Simulation summary

crystal; space group; system; method; result; experimental value
AuSn8Sb; #21; -; DFT-r2SCAN; "lattice constant a 6.518 Å; lattice constant b 12.53 Å; lattice constant c 6.748 Å; density 7.644 g/cm³; mean distance to the nearest neighbour 2.934 Å; shortest distance from Sb to its first shell of neighbours 3.165 Å"; -
Pb2SSe; #166; biaxial ε∥ = +3%, (0001) plane; DFT-PBEsol; "lattice constant a 4.372 Å; lattice constant c 20.10 Å; density 7.870 g/cm³; mean distance to the nearest neighbour 3.010 Å; shortest distance from Se to its first shell of neighbours 3.068 Å; longest distance from Se to its first shell of neighbours 3.068 Å"; -
WMo2N3; #164; biaxial ε∥ = +0.8%, (0001) plane; DFT-PBEsol; "lattice constant a 2.855 Å; lattice constant c 16.95 Å; density 11.59 g/cm³; mean distance to the nearest neighbour 2.165 Å; shortest distance from Mo to its first shell of neighbours 2.159 Å; longest distance from Mo to its first shell of neighbours 2.186 Å"; -
LiFe6Ge4; #166; biaxial ε∥ = -0.75%, (0001) plane; DFT-PBEsol; "lattice constant a 4.923 Å; lattice constant c 19.23 Å; density 7.805 g/cm³; mean distance to the nearest neighbour 2.422 Å; shortest distance from Li to its first shell of neighbours 2.444 Å; longest distance from Li to its first shell of neighbours 2.444 Å"; "unstrained LiFe6Ge4 (monoclinic, C2/m): density 7.1 g/cm³ (directly measured, not X-ray density); unstrained LiFe6Ge4 (R-3m): a = 5.052, c = 19.675 Å (powder X-ray diffraction)"
HfZrVSe6; #156; -; PBE+D3(BJ); "lattice constant a 3.621 Å; lattice constant c 17.76 Å; density 6.540 g/cm³; mean distance to the nearest neighbour 2.617 Å"; -
Ti12In2TlSn; #187; ε_[0001] = +1.5%, uniaxial; DFT-PBEsol; "lattice constant a 5.817 Å; lattice constant c 9.607 Å; density 6.647 g/cm³; mean distance to the nearest neighbour 2.887 Å; shortest distance from Sn to its first shell of neighbours 2.909 Å; longest distance from Sn to its first shell of neighbours 2.923 Å"; -
ZrTiN2; #187; -; DFT-PBEsol; "lattice constant a 3.048 Å; lattice constant c 5.255 Å; density 6.562 g/cm³; mean distance to the nearest neighbour 2.176 Å; shortest distance from N to its first shell of neighbours 2.156 Å; longest distance from N to its first shell of neighbours 2.238 Å"; -
TaNb2N3; P-3m1; -; DFT-PBEsol; "lattice constant a 3.098 Å; lattice constant c 7.580 Å; density 10.77 g/cm³; mean distance to the nearest neighbour 2.181 Å"; -
NiAl7; #187; biaxial ε∥ = +1.5%, (0001) plane; DFT-PBEsol; "lattice constant a 2.872 Å; lattice constant c 17.41 Å; density 3.305 g/cm³; mean distance to the nearest neighbour 2.689 Å; shortest distance from Al to its first shell of neighbours 2.443 Å; longest distance from Al to its first shell of neighbours 2.872 Å"; -
Ti4HfCN4; #160; -; DFT-PBE; "lattice constant a 3.072 Å; lattice constant c 37.35 Å; density 7.146 g/cm³; mean distance to the nearest neighbour 2.151 Å; shortest distance from Hf to its first shell of neighbours 2.232 Å; longest distance from Hf to its first shell of neighbours 2.253 Å"; -
PbGePAs; R3m; at 4 GPa; PBE+D3(BJ); "lattice constant a 3.799 Å; lattice constant c 24.70 Å; density 6.222 g/cm³; mean distance to the nearest neighbour 2.403 Å; shortest distance from As to its first shell of neighbours 2.460 Å; longest distance from As to its first shell of neighbours 2.460 Å"; -
Hf2ZrTiN4; #10; biaxial ε∥ = -1%, (100) plane; DFT-PBEsol; "lattice constant a 5.480 Å; lattice constant b 3.120 Å; lattice constant c 5.396 Å; density 10.52 g/cm³; mean distance to the nearest neighbour 2.205 Å; shortest distance from Zr to its first shell of neighbours 2.239 Å"; -
Li3Ga; Fm-3m; -0.5% uniaxial strain along [111]; DFT-PBE; "lattice constant a 6.373 Å; density 2.324 g/cm³; mean distance to the nearest neighbour 2.749 Å; shortest distance from Ga to its first shell of neighbours 2.750 Å; longest distance from Ga to its first shell of neighbours 2.763 Å; mean transverse strain 0.062 %"; -
hcp Zn; P63/mmc; +1% uniaxial strain along [0001]; DFT-PBE; "lattice constant a 2.631 Å; lattice constant c 5.168 Å; density 7.006 g/cm³; mean distance to the nearest neighbour 2.631 Å; shortest distance from Zn to its first shell of neighbours 2.631 Å; longest distance from Zn to its first shell of neighbours 2.998 Å"; "unstrained Zn (P63/mmc): density 7130 kg/m³, or 7.13 g/cm³ (293 K); unstrained Zn (hcp, P63/mmc): a = 2.665, c = 4.947 Å (298 K)"
BiSb2Te3; #156; -; PBE+D3(BJ); "lattice constant a 4.334 Å; lattice constant c 23.59 Å; density 7.231 g/cm³; mean distance to the nearest neighbour 3.049 Å"; -
CoPt2Ni; #156; -; DFT-PBEsol; "lattice constant a 2.664 Å; lattice constant c 8.519 Å; density 16.11 g/cm³; mean distance to the nearest neighbour 2.507 Å; shortest distance from Pt to its first shell of neighbours 2.596 Å; longest distance from Pt to its first shell of neighbours 2.896 Å"; -
Hf2CoNi3Si4; #21; -; DFT-PBEsol; "lattice constant a 5.242 Å; lattice constant b 9.650 Å; lattice constant c 5.239 Å; density 8.826 g/cm³; mean distance to the nearest neighbour 2.362 Å"; -
Mn3Ga; #223; -; DFT-PBEsol; "lattice constant a 4.479 Å; density 8.666 g/cm³; mean distance to the nearest neighbour 2.306 Å; shortest distance from Ga to its first shell of neighbours 2.504 Å; longest distance from Ga to its first shell of neighbours 2.504 Å"; Mn3Ga (tetragonal, I4/mmm): density 7184 kg/m³ (300 K, from X-ray cell)
Li2Ag; #160; -; DFT-PBE; "lattice constant a 2.967 Å; lattice constant c 20.76 Å; density 3.832 g/cm³; mean distance to the nearest neighbour 2.791 Å"; -
WMo3S8; #44; -; PBE+D3(BJ); "lattice constant a 3.150 Å; lattice constant b 24.16 Å; lattice constant c 5.456 Å; density 5.823 g/cm³; mean distance to the nearest neighbour 2.400 Å"; -
W2SeTe3; #156; ordered, space group P3m1, 20% unlike pairs; PBE+D3(BJ); "lattice constant a 3.443 Å; lattice constant c 13.50 Å; density 9.942 g/cm³; mean distance to the nearest neighbour 2.665 Å"; -
CdSn5O6; Cmm2; -; rVV10; "lattice constant a 5.505 Å; lattice constant b 16.40 Å; lattice constant c 4.821 Å; density 6.120 g/cm³; mean distance to the nearest neighbour 2.230 Å"; -
YNbO4; #65; under an applied pressure of 3 GPa; DFT-r2SCAN; "lattice constant a 6.875 Å; lattice constant b 7.065 Å; lattice constant c 3.221 Å; density 5.217 g/cm³; mean distance to the nearest neighbour 2.015 Å; shortest distance from Nb to its first shell of neighbours 1.931 Å"; YNbO4 (C2/c) at ambient pressure: density 5.52 g/cm³
Sr2HfRuO6; #12; -; DFT-PBEsol; "lattice constant a 9.745 Å; lattice constant b 5.626 Å; lattice constant c 5.674 Å; density 7.214 g/cm³; mean distance to the nearest neighbour 2.095 Å; β of the conventional cell 125.4 °"; -